HSE06 run on SrPtSn2Si [I4mm] finished: cell volume per atom = 23 A^3/atom
PBEsol run on tetragonal cadmium indium sulfide [No. 111] finished: lowest optical phonon frequency at Γ (imaginary shown as negative) = 59.79 1/cm, ε∞ (isotropic average) = 6.254, long-wavelength refractive index n∞ averaged over polarisation directions = 2.501 [measured: CdIn2S4 (Fd-3m): refractive index 2.55; CdIn2S4 (Fd-3m): electronic permittivity 6.5]
PBEsol run on tetragonal AuPtTi [No. 129] finished: lowest optical phonon frequency at Γ (imaginary shown as negative) = 66.54 1/cm
r2SCAN+D3(BJ)-ATM run on cubic OsSrBaH6 [No. 216] finished: cell volume per atom = 13 A^3/atom
r2SCAN run on tetragonal PbSr4Te5 [No. 139] finished: ρ_calc = 5.340 g/cm3, average distance from each atom to its closest neighbor = 3.321 angstrom, lattice parameter a = 4.716 angstrom, c lattice constant = 33.43 angstrom, average distance from the Pb site to its 6 nearest neighbors = 3.326 angstrom
mTASK run on cubic lithium hexahydridoplatinate(IV) [No. 225], +3.6% equibiaxial strain in (001) finished: calculated band-gap energy = 5.2 eV
r2SCAN+D3(BJ) run on SrGa2Te4 [I422] finished: formation enthalpy = -0.9 eV per atom
r2SCAN+D3(BJ) run on gamma-gallium selenide [No. 160], +1% uniaxial deformation along [1-100] (remark: without LO-TO splitting) finished: highest-frequency Γ mode without LO–TO splitting = 309 1/cm [measured: unstrained GaSe (γ, R3m): highest zone-centre phonon 307.4 cm⁻¹ (single crystal, 298 K, A1 mode, Raman scattering)]